Calculated properties

Calculations on β-MoGe2 (space group I4/mmm) with DFT-PBEsol yield a cell volume per atom of 14.8 Å^3/atom. In experiments on MoGe2 (Pnma), the volume is 15.65 Å³/atom (diffraction).
Calculations on RuAu4 (space group R-3m) (+0.75% biaxial strain parallel to (0001)) with DFT-PBE yield an out-of-plane strain normal to (0001) of -0.891 %.
With DFT-r2SCAN, we obtain for CuGaSi (space group P4/nmm) (remark: doubtful: it includes the strain energy of another functional's geometry) an E_f of 0.11 eV/atom.
Calculations on Mg3ZnO4 (space group P4/mmm) ([001] axis strained by -4.5%, remaining dimensions unchanged) with DFT (LDA) yield a computed VBM–CBM gap of 3.28 eV.